DFT results

Zr2Au2C (R-3m) / MACE-MPA-0 (machine-learned potential) / compression modulus 125 GPa
C4H8N2O4 (C2/m), +2.4% shear strain between [100] and [010] / LDA (remark: doubtful) / electron band mass 1.81 m_0
BaAu2VSe4 (I222), spins alternating (110) planes / PBEsol / mass density 7.200 g/cm3 / average nearest-neighbor distance 2.498 Å
NbSnPtS6 (R3) / PBEsol+DMFT / largest long-lived d-shell local moment in the paramagnetic state 0.311 μB / largest instantaneous d-electron local moment 1.671 μB / quasi-particle mass in units of the bare band mass 1.177
GeH3BCl5PPb (P2_1/m), at 1 GPa / LDA (remark: doubtful) / orientationally averaged effective hole mass (harmonic average) 2.309 m_0
In8As7Sb (P-4m2), +1.2% biaxial strain in the (001) plane / r2SCAN / ΔE vs. the undeformed cell 1.653 meV/atom / average in-plane stress (tensile positive) 0.790 GPa
AuHgS (Cmcm) / optPBE-vdW / calculated band gap Eg 0.00 eV
Cd2ZnSb2 (P3m1), on the lattice of Mg2ZnSb2 / PBEsol / mean density of states in a window of roughly ±0.2 eV centred on EF 0.329 states/eV per atom
Fe3Sn (Pm-3n) / LAK / mean density of states in a window of roughly ±0.2 eV centred on EF 0.340 states/eV per atom / spin polarisation near the Fermi level -43.76 % / highest spin moment of any atom 2.921 μB; vs experiment: Fe3Sn (P63/mmc): ordered moment = 2.2 μB (for Fe, saturation magnetisation)
SiHF3 (P63), at 8 GPa / r2SCAN+rVV10 / volume per atom 9.9 Å³ per atom
YAlO2S (P4mm) / WC (remark: doubtful: it includes the strain energy of another functional's geometry) / ΔHf -2.92 eV per atom
ZrICl (P1), P1 order / SOGGA11-X (remark: doubtful: it includes the strain energy of another functional's geometry) / energy relative to the ordered C2/m structure 43.14 meV/atom
Rb2Zn3Cd5P2As4 (Fmm2) / r2SCAN / volume per atom 24.8 Å³ per atom
SrAg2Sn3 (P6/mmm) / MS0 / volume per atom 25.8 Å³ per atom
silicon disulfide (SiS2) (I-42d), at 6 GPa / rSCAN / calculated Eg (direct) 2.829 eV
Ba2CaMnO6 (Fm-3m) / CHGNet 0.3.0 (machine-learned potential) / Hill-averaged shear modulus GH 37.14 GPa / Young's modulus E in the Hill approximation 98.68 GPa / C11 160.8 GPa / C12 63.57 GPa / C44 30.99 GPa / Hill-averaged Poisson ratio 0.329